1. Mo2O6Ta (space group P4_2nm): r2SCAN+U OH adsorption free energy -0.27 eV, η_OER 0.86 V, Gibbs free energy change for converting adsorbed OH to adsorbed O 1.17 eV, unsigned offset of the step free energy ΔG(OH → O) from 1.6 eV 0.43 eV
2. Cu2Ge2Th (space group I4/mmm): r²SCAN volume per atom 18 A^3/atom
3. Al4AsSb3 (space group P-43m), Pd dopant on an Al site: the study of a defect (r2SCAN+rVV10, against HSE06's band edges) E_form (mid-gap Fermi level, growth conditions favoring the defect) 2.51 eV
4. Cu2ZnGeSe2S2 (space group Pmn21), (010) surface: r²SCAN ionization energy 5.0 eV
5. AlAs16Be8Sn7 (space group I-4), (100) surface plane: r²SCAN γ_surf 0.8 J/m^2
6. BaTiTeO6 (space group P312): r²SCAN incompressibility 97 GPa
7. Ba16HgMn7I48 (space group P-1): r2SCAN+U+rVV10 ρ 5.11 g/cm3, E_hull (compound itself excluded from the hull) 5 meV atom⁻¹
8. B2 CuSc (space group Pm-3m): r²SCAN volume per atom 17 A^3/atom; vs experiment: volume 17.26 Å³/atom (diffraction)